Simulation summary

Q: What does r²SCAN+rVV10 give for TiPdNiSn in F-43m, no. 216?
A: The cell volume per atom is 15.2 Å³/atom.

Q: What does r2SCAN meta-GGA give for La₂Cu₂Ga in P4/mbm, no. 127?
A: The cell volume per atom is 22.9 Å³/atom.

Q: What does DFT (PBEsol) give for LaHf₂Ir₂ in I4/mmm, no. 139?
A: The cell volume per atom is 21.9 Å³/atom.

Q: What does PET-OMat-S (machine-learned potential) give for AgSn₂Se₃ in Immm, no. 71?
A: The cell volume per atom is 25.1 Å³/atom.

Task: estimate the HSE12s result for YTiCu2Pd4 in Pmm2.
Answer: cell volume per atom 15.7 Å³/atom

Task: estimate the vdW-DF-C09 result for alpha-PtO2 in P-3m1.
Answer: cell volume per atom 11.2 Å³/atom

Q: What does rev-vdW-DF2 give for Al₂SnI₄Br₂ in P1, no. 1?
A: The cell volume per atom is 38.0 Å³/atom.

Task: estimate the DFT-LDA result for Sn4Cd2Te5S in Cmmm.
Answer: cell volume per atom 28.2 Å³/atom

Task: estimate the DFT (PBEsol) result for orthorhombic YbF₃.
Answer: cell volume per atom 11.9 Å³/atom
As measured, YbF3 (Pnma) has a volume of 11.68 Å³/atom (diffraction).

Task: estimate the HSE06 hybrid DFT result for Cs₃NaAu₂As₂ in Pm, no. 6.
Answer: cell volume per atom 35.7 Å³/atom

Q: What does HSE06 hybrid DFT give for K₄Ag₂Au₂SeS₃ in Imm2, no. 44?
A: The cell volume per atom is 26.2 Å³/atom.

Q: What does HSE06 hybrid DFT give for CuSnBiSe₃ in P2₁/m, no. 11?
A: The cell volume per atom is 25.9 Å³/atom.

Q: What does r2SCAN meta-GGA give for TlInTiF6 in Cm?
A: The cell volume per atom is 16.4 Å³/atom.

Q: What does PET-OMat-S (machine-learned potential) give for Ta2CoRu3 in R-3m?
A: The cell volume per atom is 14.9 Å³/atom.

Task: estimate the r2SCAN meta-GGA result for BeZnTe₂ in Cm, no. 8.
Answer: cell volume per atom 25.4 Å³/atom

Q: What does r²SCAN+D3(BJ)-ATM give for ordered GaSe₀.₅S₀.₅ in Cm, no. 8?
A: The cell volume per atom is 23.2 Å³/atom.